DFT results

Formula  Symmetry  measured  Theory  Formation enthalpy [eV/atom]
CaIn2F8  C2/m  -  r2SCAN+rVV10  -3.19
SrAc5Te8  I-4  -  r2SCAN+rVV10  -1.93
magnesium germanium arsenide (MgGeAs2)  I-42d  -  HSE06+D3  -0.30
SrMn2As2  I4/mmm  -  r²SCAN  -0.93
Fe6Co  R-3m  -  r²SCAN  -0.07
PbMg7Zn24O32  P1  -  r2SCANh  -1.90
NaRu2O4  Pnma  -  r²SCAN  -1.29
MnAl2  Immm  -  r²SCAN  -0.22
NbPO4  C2/c  -  r²SCAN  -2.27
Sb2SiTe4  R3m  -  r2SCAN+rVV10  -0.02
CaThSb2  R-3m  -  r2SCAN+rVV10  -1.20
B2 ScPt  Pm-3m  formation enthalpy = -209.6 kJ/mol, or -1.086 eV/atom  r²SCAN  -1.30
CaCu6O6F2  R-3m  -  r²SCAN  -1.20
Sc4PtTe  Pnma  -  r²SCAN  -0.98
Zr8C2N3  C2/m  -  r²SCAN  -1.21
CaPb3Se4  Cmmm  -  r²SCAN  -1.07